Computed values

PET-OMAD-S (machine-learned potential) gives rhombohedral Mg2Sn5S5Se2 in R3m a formation energy from the elements of -0.70 eV atom⁻¹.
SCAN gives orthorhombic CaNiSi2 in Cmcm (remark: doubtful: it includes the strain energy of another functional's geometry) a formation energy from the elements of -0.61 eV atom⁻¹.
PET-OMat-S (machine-learned potential) predicts that FeCo2Rh in Pmm2 (remark: not the ground state) has a θD from elastic constants of 381.5 K.
LAK predicts that tetragonal CsO2 (+2.4% biaxial strain in the (001) plane) has an avg. Fermi velocity vF of 0.925 10⁵ m/s.
PBEsol predicts that orthorhombic CsUCuSe3 in Cmcm (+1.5% biaxial strain in the (100) plane, other dimensions held) has a DOS near EF (about ±0.4 eV) of 1.009 states/eV per atom, a spin polarisation of the electronic states near the Fermi level of 98.60 %, a largest on-site spin moment of 1.904 Bohr magnetons, an E(ε) − E(0) of 3.069 meV atom⁻¹ and an average in-plane stress (tensile positive) of 1.151 GPa.
r²SCAN gives BeAg2GeTe4 in Ama2 (on the lattice of BeAg2SnTe4) a computed band gap of 0.00 eV.
LDA predicts that monoclinic AuCu3Sn4 in C2/m (-2.4% biaxial strain in the (100) plane, other dimensions held) has a DOS near EF (about ±0.2 eV) of 0.308 states/eV per atom.
r²SCAN gives CuRh2O4 in Fd-3m a mean atomic volume of 11.0 Å³/atom. When CuRh2O4 (I41/amd) is measured, the volume is 10.76 Å³/atom (295 K, diffraction).
r²SCAN predicts that tetragonal BaCd4GeSi2 in P4/mmm has a B0 of 57 GPa.
rev-vdW-DF2 predicts that orthorhombic GaB2N2Sb in Fmm2 (remark: doubtful: it relaxed to a cell whose proportions differ from the given one's by over 8%) has a computed band gap of 0.00 eV.
rVV10 predicts that tetragonal CBr4 in I-42m has a conduction-band effective mass of 1.10 m0.
PBEsol predicts that monoclinic CaSe2O5 in C2/c (remark: doubtful) has a conduction-band effective mass of 1.80 m0.
TM predicts that rhombohedral K2InBiBr6 in R3 has a conduction-band effective mass of 0.65 m0.
PBEsol predicts that hexagonal Zr6GeBi2 in P-6 has a computed band gap of 0.00 eV.
PET-OMat-S (machine-learned potential) gives trigonal In4NAs3 in P3m1 (on the lattice of In4NP3) an elastic constant C44 of 15.54 GPa, a Voigt-Reuss-Hill Poisson ratio ν_VRH of 0.392, a vL (polycrystal) of 4.246 km s⁻¹, an aggregate shear-wave velocity VS of 1.792 km s⁻¹ and a θD from elastic constants of 209.9 K.
r²SCAN gives Fe3Co2Mn in P-3m1 a theoretical density of 8.033 g/cm^3, an average nearest-neighbour interatomic distance of 2.450 Å, an a-axis length of 4.059 Å, a cell parameter along the c axis of 4.931 Å and an avg. NN distance at the Mn site (8 neighbors) of 2.493 Å.